Calculated properties

When Th2Si in I4/mcm is calculated with PBEsol, the cell volume per atom is 26.0 Å³ per atom.
We ran r2SCAN on CsTlCl3 (cesium thallium trichloride) in Fm-3m (-1% uniaxial deformation along [110]) and found that its cell volume per atom is 34.7 Å³ per atom.
When TaNbC2 in R-3m (-1.5% uniaxial deformation along [1-100]) is calculated with PBEsol, the cell volume per atom is 10.9 Å³ per atom.
When AgCuAl2 in P2/m is calculated with rev-vdW-DF2, the cell volume per atom is 15.2 Å³ per atom.
When Eu2Mn5B4 in Fmmm is calculated with PBE+U, the cell volume per atom is 13.2 Å³ per atom.
We ran r2SCAN on antifluorite Na2S in Fm-3m and found that its cell volume per atom is 22.7 Å³ per atom. Experiment gives it a volume of 23.39 Å³/atom (diffraction).
When PbBi5 in P-62m (under 6 GPa) is calculated with r2SCAN, the cell volume per atom is 28.5 Å³ per atom.
When cassiterite (tin(IV) oxide) is calculated with LDA, the cell volume per atom is 12.0 Å³ per atom. In the lab, it shows a volume of 11.92 Å³/atom (diffraction).